Computed values

Co3Mn (Pm-3m, cubic), (111) facet, 7.9 Å film
functional: optB86b-vdW
remark: doubtful
average DOS within approximately ±0.2 eV of the Fermi level: 1.862 states/eV per atom

HfZr7Si8 (C2)
functional: PET-OMat-S (machine-learned potential)
volume: 18 Å^3/atom

Mg6SeTe5 (P-3m1, trigonal)
functional: PET-MAD-S 1.6+D3(BJ) (machine-learned potential)
volume: 25 Å^3/atom

In7PAs6 (R3, rhombohedral), neutral Cu interstitial, 28-atom cell, from the pure elements
functional: r2SCAN
remark: doubtful: the cell, or its vacuum, may be too small for this result
defect formation enthalpy ΔH_f: 1.9 eV

CuNiHf2 (Amm2, orthorhombic), (010) facet, 6.4 Å film
functional: PBEsol
average distance from each atom to its closest neighbor: 2.530 Å
slab thickness d between the centres of the outermost atoms: 4.948 Å
smallest interatomic separation: 2.468 Å

Al7P2As5 (R3m, rhombohedral), As-site Ge (site 4 of 5), 1 in 15
functional: r²SCAN+rVV10
remark: doubtful: it includes the strain energy of another functional's geometry
energy of substitution: 2.2 eV

ordered Sn0.125Ge0.625Si0.25 (P3m1, trigonal)
functional: rev-vdW-DF2
average DOS within approximately ±0.4 eV of the Fermi level: 0.113 states/eV per atom

ReMoS3Se (Pm, monoclinic)
functional: r²SCAN+rVV10
average DOS within approximately ±0.4 eV of the Fermi level: 0.412 states/eV per atom

ordered Sc0.75Ga0.25N (R-3m, rhombohedral)
functional: r2SCAN
a: 3.148 Å
lattice parameter c: 30.40 Å

VNbSe4 (Cmmm), (100) surface, 4.3 Å film
functional: LDA
work function φ: 5.2 eV

HfTi4N5 (R-3m), neutral Ti vacancy (site 1 of 2), 40-atom cell
functional: PBEsol
average DOS within approximately ±0.4 eV of the Fermi level: 0.367 states/eV per atom

Ti5CN4 (I4/m), Sn substituting for Ti (next to 2 C and 4 N), 1 in 15
functional: MACE-MPA-0 (machine-learned potential)
energy of substitution: 6.1 eV

Ca3BN3 (P4/mmm, tetragonal)
functional: PBE0@PBE
calculated E_g: 2.3 eV

Pd7Se2 (P21/c), (010) surface, 10.7 Å film
functional: PBEsol
work function φ: 4.9 eV

vanadium monocarbide (Immm, orthorhombic)
functional: PBE
average DOS within approximately ±0.4 eV of the Fermi level: 0.569 states/eV per atom
direction-averaged Drude plasma frequency: 6.069 eV
⟨ρλ⟩ (orientational average): 6.442 10⁻¹⁶ Ω m²

WTa3C4 (Pm-3m, cubic)
functional: PET-OMAD-S (machine-learned potential)
E_form: -0.5 eV/atom

ferrous sulfide, 2D form
functional: PBEsol
a: 3.543 Å
average distance from each atom to its closest neighbor: 2.146 Å
thickness between the outermost atoms: 2.423 Å
average distance from S to its 4 nearest neighbors: 2.146 Å

costibite cobalt antimony sulfide, Sb-site Nb, 1 in 8
functional: PBE
average DOS within approximately ±0.4 eV of the Fermi level: 0.206 states/eV per atom

SnZrS4 (P2/m, monoclinic), 2D form, 2 layers
functional: HSE06
conduction band minimum below the vacuum level: 6.1 eV

Mg2ZnS3 (P-3m1), Al substituting for Zn, 1 in 4
functional: HSE06
calculated width of the largest electronic gap close to E_F: 2.227 eV
calculated E_LUMO − E_HOMO: 0.000 eV

Li4H8O4I3Cl (Pm)
functional: PBEsol
volume: 14 Å^3/atom

HfZrS4 (C2/m), sheet, 2 layers
functional: r²SCAN+D3(BJ)
average distance from each atom to its closest neighbor: 2.543 Å
thickness between the outermost atoms: 8.782 Å
mean interlayer spacing ⟨d⟩: 5.883 Å

rhombohedral germanium monoselenide
functional: optB88-vdW
remark: doubtful
calculated E_g: 0.5 eV
experiment: GeSe (Pnma): band gap = 1.2 eV (optical)

VHfO4, (010)-oriented slab, about 13 Å thick ({110} on the underlying tetragonal axes), with S for the outermost O
functional: LDA
average DOS within approximately ±0.2 eV of the Fermi level: 0.549 states/eV per atom
spin polarization near the Fermi level: 88.67 %
maximum local spin moment: 0.971 Bohr magnetons